crystal & space group & method & V/N [Å^3/atom] & observed \\
\hline
Pd₃Te₂ & Cmcm & PBEsol & 19.2 & - \\
RuTiScLaO₆ & R3 & PBEsol & 12.0 & - \\
Ba2Au5SbAs2 & P-4m2 & r2SCAN & 25.2 & - \\
ZnAu₃ & P6̄m2 & PBEsol & 16.3 & ZnAu3 (Cmce): volume = 16.26 Å³/atom (diffraction) \\
Ga₄Zn₃MgSc₈ & Pm3̄m & PET-OMat-S (machine-learned potential) & 19.2 & - \\
Cu₄LaSi₂ & P2/m & r2SCAN & 15.5 & - \\
Ta2NbAg6 & R-3m & PET-OMat-S (machine-learned potential) & 17.5 & - \\
Ta2AlO6 & P42/mnm & PET-OMat-S (machine-learned potential) & 11.0 & - \\